Simulation summary

Within PET-MAD-S 1.6 (machine-learned potential), Hf3CuN4 [Pm-3m, no. 221] is found to have a V/N of 11 Å^3/atom.

Within r2SCAN+rVV10, SnRh3 [P63/mmc, no. 194] is found to have a V/N of 15 Å^3/atom.

Within PBEsol, CaSF6 [C2, no. 5] (remark: doubtful) is found to have a V/N of 14 Å^3/atom.

Within SevenNet-l3i5 (machine-learned potential), MgCrTeO6 [P312] is found to have a V/N of 11 Å^3/atom.

Within optB86b-vdW, ordered GeS0.2Se0.4Te0.4 [R3m, no. 160] is found to have a V/N of 24 Å^3/atom.

Within r2SCAN, Na2GeN2 [I4/mmm, no. 139] is found to have a V/N of 16 Å^3/atom.

Cu2SnCl6 [R3] (+3% biaxial strain in the (0001) plane) was studied in HSE06+D3(BJ), where its V/N equals 24 Å^3/atom.

TiCuGe [I4/mmm, no. 139] was studied in r2SCAN, where its V/N equals 14 Å^3/atom.

Al3PSb2 [P3m1, no. 156] was studied in PET-OMAD-S (machine-learned potential), where its V/N equals 26 Å^3/atom.

CuNiRhTa [I-4m2, no. 119] was studied in HSE12s, where its V/N equals 13 Å^3/atom.

Within r2SCAN+D3(BJ), GaIn5N6 [C222, no. 21] is found to have a V/N of 15 Å^3/atom.

BeCdSe2 [P-4m2] (+1% biaxial strain in the (001) plane) was studied in WC, where its V/N equals 22 Å^3/atom.

Within HSE06, Hg4SSe2Te [P-4m2] is found to have a V/N of 30 Å^3/atom.

Mg2SnPbPAs3 [P1] was studied in HISS, where its V/N equals 27 Å^3/atom.

Ag2Y2Te [P-6m2, no. 187] was studied in LDA, where its V/N equals 25 Å^3/atom.

BaRuP [P4/nmm] was studied in r2SCAN+D3(BJ), where its V/N equals 27 Å^3/atom.

Nb3Cu2 [I4/mmm] (at 4 GPa) was studied in HSE06, where its V/N equals 15 Å^3/atom.

Within PET-OMAD-S (machine-learned potential), clausthalite (lead monoselenide) is found to have a V/N of 28 Å^3/atom. Experimentally, it has a volume of 28.67 Å³/atom (298 K, diffraction).

Within PET-OMat-S (machine-learned potential), Ga3InN3As [Cm, no. 8] is found to have a V/N of 15 Å^3/atom.

Within HSE06, NiPd2RuGe2 [P-4m2, no. 115] (+0.5% uniaxial deformation along [001]) is found to have a V/N of 14 Å^3/atom.

Within HISS, KNi2Se2 [I4/mmm] (at 12 GPa) (remark: doubtful: it relaxed to a cell whose proportions differ from the given one's by over 8%) is found to have a V/N of 17 Å^3/atom. Measurements on KNi2Se2 (I4/mmm) at ambient pressure find a volume of 20.49 Å³/atom (300 K, diffraction).

ordered Mg0.75Zn0.25O [Pmmm, no. 47] (P = 8 GPa) was studied in r2SCAN, where its V/N equals 9 Å^3/atom.

Within rigid-ion Morse (force field), ordered Mg0.8Zn0.2O [R-3m, no. 166] ((0001) in-plane biaxial strain of -0.8%) is found to have a V/N of 9 Å^3/atom.

half-Heusler lithium zinc arsenide [F-43m, no. 216] was studied in WC, where its V/N equals 17 Å^3/atom.

Within r2SCAN, La4Ni3PtSi4 [C2] is found to have a V/N of 21 Å^3/atom.

Within PBEsol, ordered In0.8Al0.2As0.8Sb0.2 [R3m, no. 160] is found to have a V/N of 28 Å^3/atom.

Bi2FeBa3O9 [P-3m1, no. 164] (P = 1.5 GPa) was studied in HSE06, where its V/N equals 15 Å^3/atom.

In4NPSb2 [I-4] was studied in r2SCAN, where its V/N equals 27 Å^3/atom.

orthorhombic silicon(IV) sulfide (-1.5% uniaxial deformation along [100]) was studied in LDA (remark: doubtful: it relaxed to a cell whose proportions differ from the given one's by over 8%), where its V/N equals 22 Å^3/atom. Measurements on unstrained SiS2 (Ibam) find a volume of 24.65 Å³/atom (diffraction).

Within LDA, GaAgSTe [I212121, no. 24] is found to have a V/N of 24 Å^3/atom.

Within GFN1-xTB (tight binding), Ga2B6N5P3 [P3m1, no. 156] is found to have a V/N of 10 Å^3/atom.

CsSnH [P21/m] was studied in PBEsol, where its V/N equals 32 Å^3/atom.